Simulation summary

Compound & Symmetry & Case & Method & Remark & Result & experiment \\
\hline
ordered Ba$_{0.5}$Sr$_{0.5}$ZrO$_{3}$ & P4/mmm & [100], [001] shear strain component = +4.5% & DFT (PBEsol) & - & calculated VBM–CBM gap 3.05 eV & - \\
Ge & I4/mmm & - & GFN1-xTB (tight binding) & - & bulk modulus B 66 GPa & Ge (diamond structure, Fd-3m): bulk modulus = 74.9 GPa (295 K) \\
Ru7Co & Pmmm & - & revPBE & - & density of electronic states g(E) within roughly 0.2 eV on either side of the Fermi level 1.189 states/eV per atom; spin polarisation near the Fermi level -6.62 %; maximum local spin moment 1.158 μ_B & - \\
GeSi$_{2}$O$_{6}$ & C2 & - & DFT (PBE) & - & calculated VBM–CBM gap 4.89 eV & - \\
TaSiC$_{2}$ & P3m1 & uniaxial strain ε = -1.5% along [11-20] & PET-OMat-S (machine-learned potential) & - & atomic volume 12.3 Å3/atom & - \\
BaPbO$_{3}$ & Imma & +1.6% isotropic strain within the (001) plane & DFT (PBE) & - & atomic volume 16.9 Å3/atom & unstrained BaPbO3 (Imma): volume = 15.44 Å³/atom (diffraction) \\
RbLaCrO$_{4}$ & Pbcm & - & r2SCAN meta-GGA & - & magnetization M 0.00 μB/atom & - \\
Co2Ni2Al3 & R-3m & -1.2% biaxial strain in the (0001) plane & DFT (PBE) & - & magnetization M 0.36 μB/atom & - \\
ordered Ge$_{0.4}$Si$_{0.6}$ & R3m & - & PET-OMat-S (machine-learned potential) & - & atomic volume 21.6 Å3/atom & - \\
YAgZnP$_{2}$ & P3m1 & - & DFT (PBEsol) & without LO-TO splitting & highest optical phonon frequency at Γ 303 cm⁻¹ & - \\
InBP$_{2}$ & R3m & - & r2SCAN meta-GGA & - & bulk modulus B 89 GPa & - \\
ordered AlP$_{0.5}$As$_{0.5}$ & R3m & uniaxial strain ε = -0.5% along [0001] & GW (G0W0@PBE) & - & calculated VBM–CBM gap 2.07 eV & - \\